Simulation summary

Compound & Space group & Theory & Remark & Mean atomic volume [Å3/atom] & experiment \\
\hline
GdAuF6 & R-3, No. 148 & SevenNet-l3i5 (machine-learned potential) & doubtful: it relaxed to a cell whose proportions differ from the given one's by over 8% & 16.5 & - \\
D022 TaNi3 & I4/mmm, No. 139 & r2SCAN meta-GGA & - & 12.0 & volume 12.26 Å³/atom (diffraction) \\